Calculated properties

formula & symmetry & system & functional & calculated band gap [eV] & experimental value \\
\hline
GaAlNP & P3m1, trigonal & -2% uniaxial strain along [11-20] & GGA-PBEsol & 0.00 & - \\
ordered In$_{0.75}$Ga$_{0.25}$P & R3m, rhombohedral & +1.5% uniaxial strain along [0001] & GGA-PBEsol & 0.43 & In0.75Ga0.25P (P63mc): band gap = 1.6 eV (nanostructure, 10 K, photoluminescence assigned to band-to-band emission) \\
VSnS$_{4}$ & P3m1, trigonal & spins alternating (0001) planes & PBE+D3(BJ) & 0.00 & - \\
CuPt-ordered InGaAs2 & R3m & +1.2% biaxial strain in the (0001) plane & GGA-PBE & 0.00 & Ga0.5In0.5As (alloy, F-43m): band gap = 0.72 eV (polycrystal, 300 K, direct, n = 5e16 to 2.5e18 cm-3, photoconductivity) \\
ZrPtS2Se2 & - & sheet & r2SCAN meta-GGA & 0.87 & - \\
ScGe$_{2}$SbTe$_{5}$ & P3m1, trigonal & - & r2SCAN+rVV10 & 0.36 & - \\
ordered MoS$_{0.25}$Se$_{1.75}$ & Pm, monoclinic & +2% uniaxial strain along [100] & vdW-DF-cx & 0.72 & - \\
LuSiGeNbO$_{8}$ & I-4m2, tetragonal & at 8 GPa & r2SCAN meta-GGA & 3.45 & - \\
epsilon-InSe & P-6m2 & - & HSE06@PBE & 0.94 & band gap = 1.31 eV (4 K, near-band-edge photoluminescence peak) \\
KNbO$_{3}$ & P4mm, tetragonal & - & HSE06 hybrid DFT & 2.90 & - \\
HgBr & I4/mmm, tetragonal & - & rev-vdW-DF2 & 1.57 & - \\
SrMgSe2 & R-3m & -2.25% biaxial strain in the (0001) plane & GGA-PBEsol & 2.14 & - \\
TiSiC2 & P63mc & - & GGA-PBEsol & 1.00 & - \\
Ba$_{3}$BPO$_{3}$ & P6$_{3}$/mmc, hexagonal & - & GGA-PBEsol & 1.29 & - \\
Ga3PAs2 & P3m1 & +1.5% shear strain between [0001] and [1-100] & HSE06@PBE & 1.26 & - \\
Al$_{2}$TaNbO$_{8}$ & Cm, monoclinic & - & DFT-LDA & 3.09 & - \\